La3CuGeS7 (P63): calculated and measured properties

Volume
- calculated, PBEsol: 21.96 Å³/atom
- calculated, HSE06: 22.76 Å³/atom
- calculated, r2SCANh: 22.88 Å³/atom
- calculated, r2SCAN: 22.94 Å³/atom
- calculated, PET-OMat-S (machine-learned potential): 23 Å³/atom
- lab: 22.41 Å³/atom (296 K, diffraction)

Lattice constant a
- calculated, r2SCAN: 10.37 Å
- calculated, PBEsol: 10.23 Å
- lab: 10.294 Å (hexagonal)
- lab: 10.293 Å (296 K, diffraction)
- lab: 10.3 Å (hexagonal)

Band gap
- calculated, PBEsol: 1.68 eV
- calculated, r2SCANh: 2.68 eV
- calculated, HSE06: 2.70 eV
- calculated, r2SCAN: 2.07 eV
- lab: 2.57 eV (hexagonal, approximate)